{"formula": "Pb3S2Te", "sg": "P-3m1", "xc": "DFT (r2SCAN)", "energy of formation [eV/atom]": -0.61}
{"formula": "Zr3Se2", "sg": "I4/mmm", "xc": "hybrid DFT (HSE06)", "computed band gap [eV]": 0.00}
{"formula": "MgAu2Sn", "sg": "Fm-3m", "xc": "HISS+SOC", "remark": "without LO-TO splitting", "top optical phonon [cm-1]": 188}
{"formula": "ordered In0.25Al0.75As0.5Sb0.5", "sg": "R3m", "xc": "DFT-LDA", "remark": "without LO-TO splitting", "top optical phonon [cm-1]": 368}
{"formula": "KRhSe2", "sg": "R-3m", "xc": "MACE-MPA-0 (machine-learned potential)", "volume [Å³/atom]": 23.7}
{"formula": "Co3PdC", "sg": "Pm-3m", "xc": "HISS", "computed band gap [eV]": 0.00}
{"formula": "AgCuTl2S4", "sg": "I-42m", "xc": "SevenNet-l3i5 (machine-learned potential)", "lowest optical phonon at the zone centre (negative if imaginary) [cm⁻¹]": 41.27}
{"formula": "orthorhombic tridymite (SiO2)", "sg": "C2221", "case": "+1.6% uniaxial strain along [100]", "xc": "hybrid DFT (HSE06)", "lattice constant a [Å]": 5.110, "lattice constant b [Å]": 8.846, "lattice constant c [Å]": 8.419, "density [g/cm³]": 2.097, "mean distance to the nearest neighbour [Å]": 1.605, "shortest distance from Si to its first shell of neighbours [Å]": 1.602, "experiment": "SiO2 (C2221): a = 5.034, b = 8.755, c = 8.212 Å (diffraction, on the paper's own axes); unstrained SiO2 (α-tridymite, C2221): density 2.26 g/cm³ (natural mineral)"}
{"formula": "Ba4SbCl5", "sg": "Immm", "xc": "hybrid DFT (HSE06)", "computed smallest direct gap [eV]": 1.953}
{"formula": "InSbTe3", "sg": "Cm", "xc": "DFT-LDA", "density of states within about 0.4 eV of the Fermi level [states/eV per atom]": 0.303}
{"formula": "ordered Ge0.5Sn0.5Te0.25S0.25Se0.5", "sg": "Cm", "xc": "HSE03", "remark": "doubtful: it includes the strain energy of another functional's geometry", "energy of mixing from GeSnSSe and GeSnTeSe in the Cm structure [meV/atom]": 19.26}
{"formula": "RbBaAs", "sg": "P4/nmm", "xc": "PET-OMat-S+D3(BJ) (machine-learned potential)", "volume [Å³/atom]": 43.0}
{"formula": "NbReSeTe3", "sg": "P3m1", "xc": "r2SCAN+rVV10", "remark": "doubtful: two programs disagree under rVV10", "density of states within about 0.2 eV of the Fermi level [states/eV per atom]": 0.537, "largest spin moment on one atom [μB]": 0.694}
{"formula": "Ti2Ir3RhSn2", "sg": "C222", "xc": "PET-MAD-S 1.6 (machine-learned potential)", "shear modulus (Hill average) [GPa]": 88.78, "Young's modulus (Hill average) [GPa]": 232.8, "highest zone-centre vibration of the computed cell [cm⁻¹]": 294.6, "energy of mixing from TiRh2Sn and TiIr2Sn in the I4/mmm structure [meV/atom]": -1.366, "Poisson's ratio (Hill average)": 0.311, "longitudinal speed of sound in a polycrystal [km/s]": 4.923}
{"formula": "BaLaPd2P2", "sg": "P-3m1", "case": "pressurized to 3 GPa", "xc": "DFT (PBEsol)", "density of states within about 0.2 eV of the Fermi level [states/eV per atom]": 0.263}
{"formula": "ordered Ga0.5Al0.5As0.5Sb0.5", "sg": "P3m1", "xc": "DFT (r2SCAN)", "transverse speed of sound in a polycrystal [km/s]": 2.854, "elastic Debye temperature [K]": 319.0}